crystal; space group; system; theory; volume [Å³ per atom]; expt.
TaPd; #129; +3% (001) biaxial strain; EAM (force field); 17.3; -
xenon tetrafluoride; #87; external pressure of 8 GPa; PBEsol+D3(BJ); 12.3; -
AgCuHgGeS4; I-4; -1% uniaxial strain along [100]; HSE06; 21.6; -
Mo4Mn5CrCo2; C2/m; -; PBEsol; 11.9; -
Y7In2Se3; #12; -1.5% (001) biaxial strain; PBEsol; 25.8; -
Zr4TaN4; I4/m; -; r²SCAN; 13.0; -
Cd2Mg5S7; #160; -; PBEsol; 23.2; -
CaAgPb2; #129; -; SOGGA; 25.3; -
Mo3Sb; #223; +2% (001) biaxial strain; PBEsol; 16.7; -
WTeO6; #123; -; PBEsol; 13.7; -
BaCuAlH6; #216; -; r2SCAN+D4; 11.5; -
calcium tin oxide; #148; -; PET-OMat-S (machine-learned potential); 13.9; volume 13.29 Å³/atom (diffraction)
Ag3CuSe2; R32; -; HSE06; 21.5; -
methylammonium hexafluorosilicate; #15; -; rVV10; 9.3; -
Hf3TiCu6; Amm2; -; r²SCAN; 15.1; -
Ag2HgSnS2Te2; #5; -; PBEsol; 27.9; -